Simulation summary

* WS2, freestanding sheet, two layers, turned 180°, S over W: PBE+D3(BJ) lattice constant a 3.156 Å, mean distance to the nearest neighbour 2.409 Å, height between the outermost atoms 9.237 Å, spacing of the two layers' centres 6.084 Å
* LaYNi2C4 in Pmm2, 2 + 2 superlattice: r2SCAN+rVV10 density of states within about 0.4 eV of the Fermi level 0.349 states/eV per atom
* ZrC in P63/mmc: TPSS volume 13.0 Å³/atom [lab value: ZrC (Fm-3m): volume 12.98 Å³/atom (298 K, diffraction)]
* HfSTe, freestanding sheet, two layers, turned 180°, S over Hf: PBE+D3(BJ) (remark: doubtful) work function 4.64 eV
* Pt3As in I4/mmm: GGA-PBE volume 16.3 Å³/atom
* WSe2, sheet, two layers, parallel, Se over Se: HSE06@PBE (remark: doubtful: the step to a band edge, which was taken from another method's bands, may not hold here) calculated smallest direct gap 2.259 eV
* TaVNb2N4 in Pmm2, 2 + 2 superlattice: SCAN density of states within about 0.4 eV of the Fermi level 0.119 states/eV per atom
* Ta3Nb3C2N4 in Pmm2, 1 + 1 superlattice: GGA-PBEsol formation energy -1.02 eV/atom
* CsRbCu2S4 in Amm2, 1 + 1 superlattice: r²SCAN mean distance from Rb to its 8 nearest neighbours 3.580 Å
* Fe4Sb2TeSe in P-6m2, 2 + 2 superlattice: GGA-PBEsol calculated band gap 0.00 eV
* ordered AlAs0.5P0.5 in R3m: LDA electron effective mass 0.31 m_e
* TiNbSiGe in Pmm2: r²SCAN (remark: doubtful: it includes the strain energy of another functional's geometry) formation energy -0.38 eV/atom
* MgI2, freestanding sheet, two layers, parallel, I over Mg: HSE ionization potential 7.00 eV
* VPO3, freestanding sheet, two layers, turned 180°, O over O: GGA-PBE (remark: doubtful: the cells may be in different spin or electronic states, so their differences needn't come from the stated change) magnetic moment 0.30 μB/atom
* Mn2Co2SbAs in P-4m2, 1 + 1 superlattice: PET-OMat-S (machine-learned potential) shear modulus (Hill average) 56.59 GPa, Young's modulus (Hill average) 148.6 GPa, Poisson's ratio (Hill average) 0.313, longitudinal speed of sound in a polycrystal 5.177 km/s, transverse speed of sound in a polycrystal 2.702 km/s, elastic Debye temperature 363.7 K
* CdSc2Se4, sheet, two layers, parallel, Se over a deeper Se: GGA-PBEsol ionization potential 5.55 eV
* Bi2S3, sheet, two layers, parallel, S over a deeper S: PBE+D3 ionization potential 6.19 eV
* FeCo2BSn in P4/mmm: PET-OMat-S (machine-learned potential) elastic constant C44 74.05 GPa, highest zone-centre vibration of the computed cell 678.9 cm⁻¹
* rock-salt AlAs in Fm-3m: PET-OMAD-S (machine-learned potential) volume 18.0 Å³/atom [lab value: AlAs (F-43m): volume 22.67 Å³/atom (diffraction)]
* ZrWGe2Si2 in Amm2: GGA-PBE volume 15.9 Å³/atom
* NbCoPtAl in Pmmm: SCAN (remark: doubtful: it includes the strain energy of another functional's geometry) formation energy -0.54 eV/atom
* MgZnSn2O6 in Pm, 2 + 2 superlattice: GGA-PBEsol volume 11.8 Å³/atom
* Ba2AsPBr2 in P1, 3 + 3 superlattice: GGA-PBEsol mean distance from P to its 2 nearest neighbours 2.716 Å
* ordered TiSe0.5S0.5 in Pmc21, 1 + 1 superlattice: LAK (remark: doubtful: the average over energy may be far from the value at the Fermi level itself, and can even change the other way) density of states within about 0.4 eV of the Fermi level 0.504 states/eV per atom